First-principles data

## InGa3Al3As7 [Cm]
PBE results
remark: doubtful: it includes the strain energy of another functional's geometry
ΔE_f: -0.38 eV/atom

## Pb2Si3C3Sn2 [P3m1]
rSCAN results
remark: doubtful: it includes the strain energy of another functional's geometry
ΔE_f: 0.38 eV/atom

## Na2NbNO6 [R32]
PBEsol results
ΔE_f: -1.43 eV/atom

## K3CoNi2F9 [C2/m]
PBE+U results
ΔE_f: -2.67 eV/atom

## CaF2 [P4/mmm]
PBE results
ΔE_f: -3.66 eV/atom
experiment: CaF2 (Fm-3m): formation enthalpy = -290.2 kcal/mol, or -4.195 eV/atom (291 K, precipitated)

## CdPdO2 [Pmna]
PBEsol results
remark: doubtful: it includes the strain energy of another functional's geometry
ΔE_f: -0.75 eV/atom

## GeSnO4 [Pmn2_1]
MACE-MPA-0 (machine-learned potential) results
ΔE_f: -1.76 eV/atom

## ZrSi2C3 [I-4m2]
PBEsol results
ΔE_f: -0.01 eV/atom

## ZnMnTe2 [Cm]
MACE-MPA-0 (machine-learned potential) results
ΔE_f: -0.32 eV/atom

## ScLuO3 [P3m1]
PBE results
ΔE_f: -3.52 eV/atom

## geversite (PtSb2)
PET-OMAD-S (machine-learned potential) results
ΔE_f: -0.49 eV/atom
experiment: formation enthalpy = -159.6 kJ/mol (powder, high-temperature direct synthesis calorimetry)

## MoPtNi [Imm2]
r²SCAN results
remark: doubtful: it includes the strain energy of another functional's geometry
ΔE_f: -0.22 eV/atom

## Sr2HfTiO6 [Amm2], starting from the monoclinic Cm structure
SevenNet-0 (machine-learned potential) results
ΔE_f: -3.28 eV/atom

## Ga2BP3 [Imm2]
r²SCAN results
ΔE_f: -0.38 eV/atom

## ReAg2Cl6 [R-3]
r2SCAN+rVV10 results
remark: not the ground state
ΔE_f: -0.83 eV/atom

## WMoSe6 [P4/mmm]
LDA results
ΔE_f: 0.22 eV/atom